Calculations on the (001) surface plane of Hf1 S1 Se2 (space group No. 11) with r2SCAN+rVV10 yield a depth of the valence band maximum below the vacuum level in semilocal DFT of 5.78 eV and an electron affinity (semilocal DFT) of 5.40 eV.

With r2SCAN meta-GGA, we obtain for the (10-10) surface of LaHf3N4 (space group P63/mmc) a work function of 2.69 eV.

With r2SCAN meta-GGA, we obtain for Co1 Ti1 Zr1 (space group No. 74) a density of 6.80 g cm⁻³, a signed distance to the hull of all other phases (positive above) of 62 meV/atom, a cohesive energy of the solid of 5.24 eV/atom and a DOS at EF of 0.71 per eV per atom.

Calculations on BeGeAsP (space group Cc) with r2SCAN+rVV10 yield a net magnetization of 0.00 μB/atom.

Experimentally, CaMg(CO3)2 (R-3) has a shear modulus of 45 GPa (dolomite, isotropic polycrystalline average) and a Young's modulus of 116.6 GPa (dolomite). With r2SCAN meta-GGA, we obtain for dolomite CaMg(CO3)2 (space group R-3) a shear modulus G of 48 GPa and a Young's modulus of 123 GPa.

Calculations on Al2BiP (space group I-42d) with AFQMC on cohesion (against r2SCAN+rVV10) yield a cohesive energy correction ΔE_coh from AFQMC of -0.04 eV/atom.

Calculations on ThSi (space group Cmcm) (no spin) with r2SCAN meta-GGA yield a B0 of 100 GPa.

With r2SCAN meta-GGA, we obtain for Ge3 Nb2 Ti3 (space group No. 193) a B0 of 149 GPa.

Calculations on the (110) surface plane of Co7 Fe3 (space group No. 123) with r2SCAN meta-GGA yield a work function of 4.89 eV.

In experiments on InTe (tetragonal, I4/mcm), the density is 6.29 g/cm³. With r2SCAN+rVV10, we obtain for rock-salt InTe (without spin polarization) a density of 6.79 g cm⁻³, a cohesive energy of the solid of 2.97 eV/atom and a DOS at EF of 0.445 per eV per atom.

With r2SCAN meta-GGA, we obtain for Al5 La1 (space group No. 191) a shear modulus G of 35 GPa and a Young's modulus of 92 GPa.

With HSE06 hybrid DFT, we obtain for Cu2 K1 S4 V1 (space group No. 40) a computed direct gap Eg^dir of 2.17 eV.

With r2SCAN meta-GGA, we obtain for B4 La5 Rh15 (space group No. 123) a B0 of 170 GPa.

With r2SCAN+U, we obtain for MgV2O5 (space group Cmcm) a shear modulus G of 42 GPa and a Young's modulus of 111 GPa.

Calculations on Ag1 As1 Ca1 O4 (space group No. 63) with HSE06 hybrid DFT yield a computed E_gap of 3.12 eV.

With r2SCAN meta-GGA, we obtain for Ag2GaAlS4 (space group I-4) a ΔHf of -0.77 eV/atom.

With r2SCAN+U, we obtain for Ag1 F6 Ni3 O2 (space group No. 164) a ΔHf of -1.55 eV/atom.

Calculations on Ba(C₆H₄O₂N)(NO₃) (space group No. 2) with r2SCAN+rVV10 yield a shear modulus G of 10 GPa and a Young's modulus of 26 GPa.

Experiment gives NiMoO4 (C2/m) an ordered moment of 1.62 μB (for Ni, 1.5 K, neutron powder diffraction). Calculations on wolframite-type NiMoO₄ with HSE06 hybrid DFT yield a maximum magnetic moment on an individual atom of 1.71 μB, a magnetization of 0.00 T and an energy of the lowest non-ferromagnetic order relative to the ferromagnetic state of -10 meV per magnetic atom.

Calculations on C2 Nb2 V1 (space group No. 12) with r2SCAN meta-GGA yield a ΔHf of -0.61 eV/atom.

With G0W0 from r2SCAN, before the exciton, we obtain for C₁₈H₅BO₂NSClF₁₀ (space group No. 2) a computed fundamental gap from G0W0 without electron–hole interaction of 6.27 eV.

Calculations on MgSnP2 (space group I-42d) with the RPA on formation and cohesion (on r2SCAN's orbitals) yield a cohesive energy in the random-phase approximation of 3.29 eV/atom.

With G0W0 from HSE06 with spin-orbit coupling, we obtain for TlSe-type In₀.₅Ga₀.₅Te a signed inversion gap at the G0W0 level (negative when bands are inverted) of 1.56 eV and an energy margin of the class assignment at the G0W0 level of 1.56 eV.

Calculations on Nowotny–Juza LiMgAs with AFQMC on cohesion (against r2SCAN) yield a cohesive energy correction ΔE_coh from AFQMC of 0.00 eV/atom.

With r2SCAN+U, we obtain for the (001) surface plane of O23 Pb8 Ti8 (space group No. 6) (remark: may be polar) a surface energy per unit area of 0.90 J/m².

Calculations on B1 Ga1 O4 Pb1 (space group No. 62) with r2SCANh yield a computed direct gap Eg^dir of 4.47 eV.

With r2SCAN with spin-orbit coupling in second variation, we obtain for Co1 Hf3 N1 (space group No. 63) a μ_orb of the most magnetic atom (r2SCAN) of 0.061 μB.

Calculations on the (21̄1̄6) surface plane of Mn2 O24 P6 Ti3 Zn1 (space group No. 146) with r2SCAN meta-GGA (remark: perhaps lowered by a distortion) yield a surface energy per unit area of 0.76 J/m².

With r2SCAN meta-GGA, we obtain for Cu4 Mn1 Se4 (space group No. 215) a net magnetization of 0.00 μB/atom.

Calculations on Ag2 Ge1 Hg1 Se4 (space group No. 1) with r2SCAN+rVV10 yield a mean atomic volume of 25.3 Å³ per atom.

With LAK, we obtain for CaZn2P2 (space group P-3m1) a density of 3.95 g cm⁻³ and a signed distance to the hull of all other phases (positive above) of -109 meV/atom.

In the lab, Mn3Ga (P63/mmc) shows an ordered moment of 2.4 μB (D0_19, for Mn). In the lab, Mn3Ga (D0_19, P63/mmc) shows a saturation magnetisation of 0.0591 T (300 K, sputtered film on Ru (0001)). Calculations on D019 Mn₃Ga with r2SCAN meta-GGA yield a maximum magnetic moment on an individual atom of 3.76 μB, a magnetization of 0.77 T, a magnitude of the spin polarisation P at the Fermi energy of 5 % and an energy of the lowest non-ferromagnetic order relative to the ferromagnetic state of -94 meV per magnetic atom.